## K4Te2(CO3) (space group P-6m2)
HSE06 with spin-orbit coupling results
computed bandgap: 1.83 eV

## lanthanum iron oxide (space group P31c)
r2SCAN+U results
density: 6.32 g/cm3
measured: LaFeO3 (perovskite, Pnma): density = 6.631 g/cm³ (from unit-cell volume)

## Li2VF6 (lithium vanadium fluoride) (space group P-31m)
r2SCAN+rVV10 results
remark: the magnetic order is undecided
net magnetization: 0.11 μB per atom

## intermetallic Gd2MgAl2 (space group P4/mbm)
DFT-r2SCAN results
density: 5.19 g/cm3
E_compound − E_competing phases: 50 meV per atom
cohesive energy per atom: 3.73 eV per atom
electronic density of states at the Fermi level N(EF): 0.59 per eV per atom

## iron dioxide (space group C2)
r2SCAN+U results
atomic volume: 11.6 Å3/atom
measured: FeO2 (P1): volume = 14.21 Å³/atom (diffraction)

## Cu2Pd3F10 (space group P21/c)
DFT-HSE06 results
computed bandgap: 3.27 eV

## Pa2MnSi4 (protactinium manganese silicide) (space group Amm2)
DFT-r2SCAN results
formation enthalpy: -0.46 eV per atom

## Li3FeCr3O8 (lithium iron chromium oxide) (space group C2/m)
r2SCAN+U results
remark: the magnetic order is undecided
largest local moment: 3.96 μ_B
saturation magnetization: 0.00 T
FM stabilisation energy against the most favourable competing order: -34 meV per magnetic atom

## lanthanum tungsten nitride (space group R3c)
GW (G₀W₀@r2SCAN) results
computed bandgap: 1.94 eV
measured: band gap = 1.2 eV (powder)

## ThNH (space group F-43m)
DFT-r2SCAN results
bulk elastic modulus: 153 GPa

## Na2GeTeO6 (space group P2_1/c)
DFT-HSE06 results
computed bandgap: 2.76 eV

## germanium ditelluride (space group I-42d)
DD-r2SCANH with spin-orbit coupling results
DD-r2SCANH minimum direct gap minus fundamental gap: 0.74 eV